Simulation summary

| formula | space group | functional | V/N [Å³/atom] | observed |
|---|---|---|---|---|
| Bi2SrO6 | P-31m | hybrid DFT (HSE06) | 16 | volume = 15.77 Å³/atom (diffraction) |
| ThHf5N8 | P4332 | DFT (r2SCAN) | 14 | - |
| Mo3Hf13N16 | Pm-3m | DFT (r2SCAN) | 11 | - |
| Ta4Ir5Ga | C2/m | DFT (r2SCAN) | 16 | - |